Task: estimate the VASP (PBEsol with hybrid band edges) result for potassium-doped SnSe with a dopant concentration of 10^19.3 cm⁻³, grown at 625 °C and anion share 0.7.
Answer: log₁₀(p/cm⁻³) 19.39, common logarithm of the compensating charge per cubic centimetre 15.75, log10 of the solid solubility limit in atoms/cm³ 20.02 and supersaturation expressed as a chemical potential difference -0.261 eV

Task: estimate the r2SCAN meta-GGA result for RbKBi2O6 (C2, #5).
Answer: average volume per atom 18.3 Å^3/atom

Q: What does GGA-PBE give for the NiAs-type titanium monoselenide(10-10) surface?
A: The electron work function is 3.89 eV.

Task: estimate the HSE (33% exchange) with PBEsol spin-orbit shift result for As-doped (10^19.29 cm⁻³) ZnTe alloyed with 10% CdTe and grown at 1000 °C with an anion share of 0.5.
Answer: acceptor level EA 0.0515 eV

Q: What does r2SCAN with spin-orbit coupling, ΔSCF scaled to measurement give for cesium hexafluorohafnate (Cs2HfF6) (P-3m1, #164) (ion: Bi3+)?
A: The Bi³⁺ A-band absorption energy is 4.81 eV and the emission energy Eem of trivalent bismuth is 4.05 eV.

Task: estimate the G0W0@r2SCAN result for LiInF4 (Pbcn, #60).
Answer: computed G0W0 band gap 8.90 eV

Task: estimate the r2SCAN+rVV10 result for CeZr2Sb (Cmcm, #63) (remark: the magnetic order is undecided).
Answer: total magnetic moment per atom 0.00 μB/atom

Q: What does r2SCAN meta-GGA give for EuHfN2 (R-3m, #166)?
A: The maximum atomic magnetic moment μ_max is 6.49 μB, the magnetisation μ0M is 0.00 T, the absolute spin polarisation at the Fermi level is 0.0 % and the min(E_non-FM) − EFM is -20 meV per magnetic atom.

Q: What does vdW-DF3-opt2 give for Ac2BiBr2 (R-3m)?
A: The crystallographic density Dx is 7.22 g/cm3, the formation energy ΔEcp relative to the most competing phases is 80 meV/atom and the density of states at the Fermi level is 0.38 per eV per atom.

Q: What does VASP (PBEsol with hybrid band edges) give for tantalum-doped WS2 with a dopant concentration of 10^20.6 cm⁻³, grown at 525 °C and anion share 0.6?
A: The log₁₀(p/cm⁻³) is 20.60, the acceptor level EA is 0.203 eV and the supersaturation expressed as a chemical potential difference is 0.315 eV.

Q: What does GGA-PBE give for CsNi2Se2 (I4/mmm, #139)?
A: The maximum atomic magnetic moment μ_max is 0.57 μB, the magnetisation μ0M is 0.00 T, the absolute spin polarisation at the Fermi level is 0.0 % and the min(E_non-FM) − EFM is -6 meV per magnetic atom.

Task: estimate the GGA-PBE result for Cu3Au-type NiPt3.
Answer: maximum atomic magnetic moment μ_max 0.88 μB, magnetisation μ0M 0.00 T, absolute spin polarisation at the Fermi level 0.0 % and min(E_non-FM) − EFM -1 meV per magnetic atom

Task: estimate the r2SCAN+rVV10 result for the (001) face of beryllium hydroxide (Be(OH)2) (C2, #5).
Answer: E_surf 0.16 J/m²

Task: estimate the r2SCAN+rVV10 result for ScZrTe4 (P2/m).
Answer: average volume per atom 30.6 Å^3/atom

Task: estimate the DFT code (PBE-D4) result for CHA zeolite SiO2 containing 4 –CF2– linkages.
Answer: stiffness under uniform strain 31.1 GPa, static permittivity 3.26 and mass per unit volume 1.83 g/cm3

Q: What does r2SCAN+rVV10 give for the Heusler Au2ZrIn(110) surface?
A: The E_surf is 1.40 J/m².

Task: estimate the VASP (PBE) result for Mg solute in Cu under +0.4 GPa at T = 575 °C (remark: positive pressure is hydrostatic tension).
Answer: migration barrier for solute–vacancy exchange 0.315 eV, solute relaxation volume 6.16 Å³, attempt rate 5.78 THz and decimal logarithm of the solute diffusion coefficient in square centimetres per second -12.08

Q: What does r2SCAN meta-GGA give for Ni2GaAlSi (P3m1)?
A: The total magnetic moment per atom is 0.00 μB/atom.

Q: What does HSE06 hybrid DFT give for TlOBr (Pmmn)?
A: The computed band gap Eg is 1.58 eV.

Task: estimate the r2SCAN meta-GGA result for GdHI (P-6m2, #187).
Answer: total magnetic moment per atom 2.65 μB/atom

Q: What does r2SCAN meta-GGA give for lithium beryllium silicate (Li2BeSiO4) (I-4, #82)?
A: The total magnetic moment per atom is 0.00 μB/atom.

Q: What does r2SCAN meta-GGA give for NdYTe3 (Cmcm, #63) (remark: 4f moments left out)?
A: The total magnetic moment per atom is 0.00 μB/atom.

Q: What does r2SCAN energies of spin-polarised determinants give for the ClV⁺ center in 3C-SiC with three back Sn atoms under (+0.4, −2, −2)% strain?
A: The singlet–triplet splitting E(singlet) − E(triplet) is 0.073 eV.

Task: estimate the HSE06 hybrid DFT result for sodium orthosilicate (Na4SiO4) (P-421c, #114).
Answer: computed minimum direct energy gap 5.10 eV

Q: What does HSE06 hybrid DFT give for AgAlO2 (Pna21)?
A: The computed minimum direct energy gap is 2.66 eV.

Q: What does our DFT code (r2SCAN) give for phosphorus-doped ZnTe with a dopant concentration of 10^18.3 cm⁻³, grown at 1000 °C and anion share 0.4 (remark: in holes, at the solubility limit)?
A: The log10 doping limit (cm⁻³) is 20.26.

Experiment gives Re2P (Pnma) a volume of 13.62 Å³/atom (diffraction).
Task: estimate the r2SCAN meta-GGA result for Re2P (Pnma, #62).
Answer: average volume per atom 13.6 Å^3/atom

Q: What does r2SCAN meta-GGA give for the CaAgSi(101) surface (Pnma, #62)?
A: The electron work function is 2.84 eV.

Task: estimate the r2SCAN meta-GGA result for the cubic antiperovskite Ca3GeO(211) surface (Pm-3m, #221).
Answer: E_surf 1.02 J/m²

Task: estimate the VASP (PBE) result for Nb solute in Cu under +1.5 GPa at T = 465 °C (remark: positive pressure is hydrostatic tension).
Answer: solute relaxation volume 9.27 Å³, attempt rate 5.13 THz, Arrhenius activation energy of the solute diffusivity 1.63 eV and decimal logarithm of the solute diffusion coefficient in square centimetres per second -13.01

Q: What does HSE06 configuration-coordinate curves (equal parabolas), with PBE+U band edges corrected to HSE06 give for Sr in Al8Ga28N36?
A: The classical barrier for hole capture is 0.241 eV.

Task: estimate the r2SCAN meta-GGA result for Zr3Pt2P4 (P-3m1).
Answer: total magnetic moment per atom 0.00 μB/atom